First-principles data

## ordered CdMnSe0.5Te1.5 (Cm), ε_biax = +4.5% in the (001) plane
DFT (PBEsol) results
volume: 31 Å³/atom

## rock salt rubidium hydride (Fm-3m)
DFT (PBEsol) results
hole mass (harmonic mean over directions): 0.785 m_e

## Mo3S5Te, nanosheet, biaxially strained in plane by +1%
HSE06@PBE results
remark: doubtful
ionization potential: 5.4 eV

## ScBi2AlO6 (R-3)
DFT (PBEsol) results
elastic Debye temperature: 448.0 K

## K2PbAs2 (Ibam)
HSE06@PBE results
calculated band gap: 1.0 eV

## zinc-blende CdSe (F-43m), +1% uniaxial strain along [110]
DFT-LDA results
volume: 27 Å³/atom
measured: unstrained CdSe (P63mc): volume 28.05 Å³/atom (diffraction)

## Ba2HfVO6 (P4/mmm)
DFT (PBE) results
volume: 14 Å³/atom

## Zn2NBr (P3m1), in the Zn2NI lattice
PBE+rVV10L results
lowest optical phonon at the zone centre (negative if imaginary): 66.00 cm⁻¹